monoclinic GaCo4Y4 (space group #12) / DFT-LDA / energy of formation -0.38 eV per atom
orthorhombic AgLi2Sb (space group #38), keeping the In2AgSb lattice / r2SCAN meta-GGA / density of states within about 0.2 eV of the Fermi level 0.239 states/eV per atom / mean Fermi velocity 3.797 10⁵ m/s
monoclinic Al5Te6 (space group #12), keeping the In5Te6 lattice / DFT (PBEsol) / density of states within about 0.4 eV of the Fermi level 0.316 states/eV per atom / shear modulus (Hill average) 15.18 GPa / Young's modulus (Hill average) 35.57 GPa / Poisson's ratio (Hill average) 0.171 / longitudinal speed of sound in a polycrystal 2.902 km/s / transverse speed of sound in a polycrystal 1.828 km/s
monoclinic Pt3SnS8 (space group #12), biaxially strained by -2.4% in the (100) plane / r2SCAN+rVV10 / mean electron mass 0.45 electron masses
trigonal TiK2N2 (space group #164) / HISS / lowest optical phonon at the zone centre (negative if imaginary) 94.40 cm⁻¹
orthorhombic CoIn4 (space group #72) / PET-OMat-S (machine-learned potential) / bulk modulus 53 GPa
trigonal Sc3Sb2Te (space group #164) / r2SCAN meta-GGA / volume 25.5 Å³ per atom
rhombohedral ordered Mg0.25Hg0.75S (space group #160) / PET-MAD-S 1.6 (machine-learned potential) / lowest optical phonon at the zone centre (negative if imaginary) 20.41 cm⁻¹
hexagonal SnInCa (space group #194), at p = 2 GPa / HISS / volume 25.7 Å³ per atom
cubic AuNb3 (space group #223), biaxially strained by -3% in the (111) plane / DFT (PBEsol) / volume 16.9 Å³ per atom [experimental value: unstrained AuNb3 (Pm-3n): volume = 17.66 Å³/atom (diffraction)]
Cd7Cu (space group Fmmm) / r2SCAN meta-GGA (remark: doubtful: it relaxed to a cell whose proportions differ from the given one's by over 8%) / density of states within about 0.2 eV of the Fermi level 0.318 states/eV per atom
cubic CoTa7 (space group #229) / HISS / calculated band gap 0.00 eV